DFT results

formula & space group & functional & remark & result & measured \\
\hline
Mn$_{3}$Si & Pm-3m & HISS & doubtful & shear modulus (Hill average) 49.56 GPa; Young's modulus (Hill average) 115.3 GPa; elastic constant C11 115.0 GPa; elastic constant C12 28.21 GPa; elastic constant C44 54.15 GPa; Poisson's ratio (Hill average) 0.164 & - \\
BiCu$_{2}$Tl & Pmmn & PET-OMat-S (machine-learned potential) & - & shear modulus (Hill average) 16.15 GPa; Young's modulus (Hill average) 44.31 GPa; Poisson's ratio (Hill average) 0.372; longitudinal speed of sound in a polycrystal 2.746 km/s; transverse speed of sound in a polycrystal 1.239 km/s; elastic Debye temperature 150.0 K & - \\
Cd$_{4}$SSe$_{2}$Te & Cmmm & r2SCAN & - & shear modulus (Hill average) 30.32 GPa; Young's modulus (Hill average) 79.08 GPa; Poisson's ratio (Hill average) 0.304; longitudinal speed of sound in a polycrystal 3.990 km/s; transverse speed of sound in a polycrystal 2.117 km/s; elastic Debye temperature 245.8 K & - \\
ZnCdMg$_{2}$S$_{4}$ & Cm & SevenNet-0 (machine-learned potential) & - & shear modulus (Hill average) 21.25 GPa; Young's modulus (Hill average) 56.62 GPa; highest zone-centre vibration of the computed cell 313.2 cm⁻¹; Poisson's ratio (Hill average) 0.332; longitudinal speed of sound in a polycrystal 5.157 km/s; transverse speed of sound in a polycrystal 2.584 km/s & - \\
Al$_{2}$Ru$_{3}$Ta & Cmmm & PET-OMat-S (machine-learned potential) & - & shear modulus (Hill average) 116.1 GPa; Young's modulus (Hill average) 296.0 GPa; Poisson's ratio (Hill average) 0.275; longitudinal speed of sound in a polycrystal 6.014 km/s; transverse speed of sound in a polycrystal 3.350 km/s; elastic Debye temperature 456.5 K & - \\
ThCaI$_{6}$ & C2/m & PET-MAD-S 1.6+D3(BJ) (machine-learned potential) & - & shear modulus (Hill average) 7.80 GPa; Young's modulus (Hill average) 19.07 GPa; Poisson's ratio (Hill average) 0.222 & - \\
AlAg$_{2}$BSe$_{4}$ & I-4 & PBEsol & - & shear modulus (Hill average) 17.81 GPa; Young's modulus (Hill average) 49.36 GPa; elastic constant C11 95.92 GPa; elastic constant C12 63.04 GPa; elastic constant C13 61.83 GPa & - \\
BeBaSbH & P3m1 & PET-OMat-S (machine-learned potential) & - & shear modulus (Hill average) 34.41 GPa; Young's modulus (Hill average) 82.24 GPa; elastic constant C11 98.61 GPa; elastic constant C12 21.79 GPa; elastic constant C13 22.80 GPa; elastic constant C33 75.01 GPa & - \\
TiLi$_{2}$Se$_{3}$ & Imm2 & MACE-MPA-0 (machine-learned potential) & - & shear modulus (Hill average) 10.32 GPa; Young's modulus (Hill average) 27.01 GPa; Poisson's ratio (Hill average) 0.308; longitudinal speed of sound in a polycrystal 3.439 km/s; transverse speed of sound in a polycrystal 1.811 km/s; elastic Debye temperature 202.8 K & - \\
InCuSe$_{2}$ & P3m1 & N12 & - & shear modulus (Hill average) 18.76 GPa; Young's modulus (Hill average) 50.01 GPa; energy relative to the I-42d structure 64.15 meV/atom; Poisson's ratio (Hill average) 0.333; longitudinal speed of sound in a polycrystal 3.619 km/s; transverse speed of sound in a polycrystal 1.811 km/s & InCuSe2 (I-42d): shear modulus 21.81 GPa (polycrystal, 295 K, from pulse-echo speeds of sound), Poisson's ratio 0.35 (polycrystal, 295 K, from pulse-echo speeds of sound); InCuSe2 (chalcopyrite, I-42d): Young's modulus 68.8 GPa (ultrasound); InCuSe2 (diamond-like, I-42d): longitudinal speed of sound 3.77 km/s (literature experiment), transverse speed of sound 2.1 km/s (literature experiment) \\
GaCdAsS & R3m & PET-OMAD-S (machine-learned potential) & - & shear modulus (Hill average) 26.08 GPa; Young's modulus (Hill average) 68.44 GPa; elastic constant C11 99.01 GPa; elastic constant C12 41.22 GPa; elastic constant C13 37.44 GPa; elastic constant C33 117.5 GPa & - \\
Mo$_{2}$Se$_{3}$Te & P-6m2 & PET-OMAD-S+D3(BJ) (machine-learned potential) & - & shear modulus (Hill average) 44.85 GPa; Young's modulus (Hill average) 111.1 GPa; elastic constant C11 177.2 GPa; elastic constant C12 53.69 GPa; elastic constant C13 28.60 GPa; elastic constant C33 96.66 GPa & - \\